Simulation summary

Crystal & Symmetry & Functional & Thermal expansion at 300 K (a) [ppm/K] & Thermal expansion at 300 K (b) [ppm/K] & Thermal expansion at 300 K (c) [ppm/K] & measured \\
\hline
layered perovskite Sr$_2$TiO$_4$ & - & r2SCAN meta-GGA & 10.9 & 10.9 & 11.4 & linear thermal expansion coefficient 12.25 10⁻⁶/K (K2NiF4 type, along a, 298 to 1273 K), linear thermal expansion coefficient 12.7 10⁻⁶/K (K2NiF4 type, along c, 298 to 1273 K) \\
ilmenite-type MgGeO3 & R-3 & r2SCAN meta-GGA & 6.5 & 6.5 & 9.2 & linear thermal expansion coefficient 6.84 10⁻⁶/K (in the basal plane, 315 K, X-ray powder diffraction), linear thermal expansion coefficient 7.77 10⁻⁶/K (333 K, X-ray powder diffraction) \\
Mg$_2$Mn(PO$_4$)$_2$ & P2$_1$/c & r2SCAN+U & 1.2 & 13.1 & 1.5 & - \\
TiNb3O6 & R-3 & r2SCAN+U & 4.9 & 4.9 & 4.6 & - \\
Ta$_3$B$_4$ & Immm & r2SCAN meta-GGA & 3.6 & 6.9 & 5.2 & - \\
eta-AuSn4 & Ccce & r2SCAN meta-GGA & 28.0 & 10.9 & 21.0 & linear thermal expansion coefficient 19.7 10⁻⁶/K (298 K, Bond X-ray diffractometry), linear thermal expansion coefficient 22.92 10⁻⁶/K (along c, 298 K, Bond X-ray diffractometry) \\
Mn$_5$Ge$_3$ & P6$_3$/mcm & r2SCAN meta-GGA & 14.6 & 14.6 & 27.0 & - \\
V$_3$S$_4$ & C2/m & r2SCAN meta-GGA & 11.0 & 12.3 & 9.8 & - \\